DFT results

trigonal BaYCu2Ge2 (No. 164) by BLYP -> electronic density of states near the Fermi level (within about 0.4 eV) 0.431 states/eV per atom
(010) monoclinic Sr3Ir2Ga4 surface (No. 12), 6.7-Å-thick slab by vdW-DF (remark: doubtful: it includes the strain energy of another functional's geometry) -> surface formation energy 0.88 J/m2
(010) monoclinic MgCu2SiSe3Te surface (No. 8), 16.3-Å-thick slab by r²SCAN+SOC -> electron affinity χ 3.85 eV
hexagonal InGaO3 (No. 194), tantalum-on-gallium substitution (Ta_{Ga}), 1 in every 6 substituted by r2SCAN (remark: doubtful: the moment doesn't fit the electron count, so bands are partly filled on this k-mesh) -> net μ_spin per cell 0.563 Bohr magnetons, maximum local spin moment 0.173 Bohr magnetons
PbSbO2I (Cmcm), (100) surface, 11.5 Å film by BEEF-vdW -> computed smallest valence-to-conduction band gap at the same k-point 1.642 eV; vs experimental value: bulk PbSbO2I (alloy, I4/mmm): band gap = 2.48 eV (UV/Vis diffuse reflectance)
Sr2TeS (P4/mmm) by PBEsol+D3(BJ) -> volume 30.4 A^3/atom
tetragonal Sc3Ru2Ni (No. 123), neutral scandium-on-ruthenium antisite defect (Sc_{Ru}), 24-site supercell by r2SCAN -> maximum atomic displacement in the host lattice 0.123 angstrom
In3Ga3P5As (Pm), Si substituting for Ga (site 1 of 3), 1 in 6 by PBEsol -> computed energy gap between occupied and unoccupied states 0.000 eV
tetragonal IrPt2Al3 (No. 139) by HSE06 -> electronic density of states near the Fermi level (within about 0.4 eV) 0.172 states/eV per atom
tetragonal HfNbNi2Si4 (No. 99) by PBEsol -> volume 14.0 A^3/atom
rhombohedral Mn3Fe4 (No. 146), ruthenium-on-iron substitution (Ru_{Fe}) (site 2 of 2), 1 in every 20 substituted by MACE-MPA-0 (machine-learned potential) (remark: doubtful: the cells may differ in a second way, such as a distortion that only some of them made, so their differences needn't come from the stated change) -> energy of substitution 0.28 eV
FrAgS (Cmcm) by PBEsol (remark: without LO-TO splitting) -> highest-frequency Γ mode without LO–TO splitting 336 cm^-1
orthorhombic Y5Rh2Au (No. 69), cadmium-on-gold substitution (Cd_{Au}), 1 in every 4 substituted by PBEsol -> energy of substitution 1.12 eV
Mg8Ga (I4/mmm), (001) surface, 6.6 Å film by WC -> work function Φ 2.93 eV
LiPoO2Br (P21/m) by r2SCAN -> CBM effective mass 1.02 m0
monoclinic KAlSeS (No. 5) by SCAN -> CBM effective mass 0.31 m0